* La3CuGeS7 (space group P63), Bi substituting for S (site 2 of 3), 1 in 14: HSEsol (remark: doubtful: a hybrid seldom loses a moment, so this one has probably kept a false state from its start) calculated widest gap near the Fermi level 1.383 eV, calculated gap between filled and empty levels 0.000 eV, net spin moment of the cell 0.000 μB, largest spin moment on one atom 0.000 μB [experimental value: undoped La3CuGeS7 (hexagonal, P63): band gap 2.57 eV (approximate value)]
* AlBP2 (space group Pmn21), neutral Al vacancy, 32-atom cell: HSE06 calculated widest gap near the Fermi level 0.658 eV, calculated gap between filled and empty levels 0.658 eV, net spin moment of the cell 1 μB, largest spin moment on one atom 0.293 μB
* SiC, substitutional phosphorus impurity at the silicon site in a sheet, x_P = 6.25%: HSE06 calculated widest gap near the Fermi level 2.149 eV, calculated gap between filled and empty levels 0.890 eV, net spin moment of the cell 1 μB, largest spin moment on one atom 0.158 μB
* chalcopyrite MgGeAs2, substitutional boron impurity at the germanium site, 1 in every 8 substituted: mTASK calculated widest gap near the Fermi level 2.037 eV, calculated gap between filled and empty levels 0.000 eV
* HfZr2TiSe8 (space group P3m1), substitutional phosphorus impurity at the selenium site (site 7 of 8), 1 in every 32 substituted: HSE06+D3(BJ) calculated widest gap near the Fermi level 0.492 eV, calculated gap between filled and empty levels 0.000 eV
* chalcopyrite ZnSnAs2: GW (G0W0@HSE06) calculated widest gap near the Fermi level 0.684 eV, calculated gap between filled and empty levels 0.684 eV [experimental value: band gap 0.7 eV (polycrystal, thermal gap from Arrhenius slope of high-temperature conductivity)]
* CaV2O5 (space group Pmmn), substitutional iridium impurity at the vanadium site, 1 in every 8 substituted: HSE06 calculated widest gap near the Fermi level 1.283 eV, calculated gap between filled and empty levels 1.283 eV, net spin moment of the cell 0.000 μB, largest spin moment on one atom 0.816 μB
* Sc4InAlN6 (space group P2/m): PBEsol calculated widest gap near the Fermi level 0.781 eV, calculated gap between filled and empty levels 0.781 eV
* SnGa2O4 (space group Ama2), substitutional nitrogen impurity at the oxygen site (site 1 of 3), 1 in every 24 substituted: HSE06 calculated widest gap near the Fermi level 2.596 eV, calculated gap between filled and empty levels 1.022 eV, net spin moment of the cell 1 μB, largest spin moment on one atom 0.403 μB
* LiVN2 (space group I-42d), neutral vanadium on the lithium site, calculated in a cell of 40 atoms: DD-RSH-CAM (remark: doubtful: the moment doesn't fit the electron count, so bands are partly filled on this k-mesh) calculated widest gap near the Fermi level 1.011 eV, calculated gap between filled and empty levels 0.000 eV, net spin moment of the cell 3.75 μB, largest spin moment on one atom 1.951 μB
* Li2AgInCl6 (space group R3), Hg substituting for In, 1 in 4: r2SCAN calculated widest gap near the Fermi level 2.324 eV, calculated gap between filled and empty levels 0.000 eV
* Rb2NiCl5 (space group I4mm): r²SCAN0 calculated widest gap near the Fermi level 2.149 eV, calculated gap between filled and empty levels 2.149 eV, largest spin moment on one atom 1.198 μB